Computed values

WC-type NbN, biaxial ε_∥ = -2%, (10-10) plane by mBEEF → V/N 10.4 Å^3/atom; vs expt.: unstrained NbN (P-6m2): volume = 10.44 Å³/atom (diffraction)
TlCdRhCl6 (P312) by optB88-vdW → V/N 28.5 Å^3/atom
BaCa2SeO6 (R-3) by DFT (PBEsol) → V/N 14.1 Å^3/atom
IrPTe (P2_13, #198) by DFT (r2SCAN) → V/N 18.6 Å^3/atom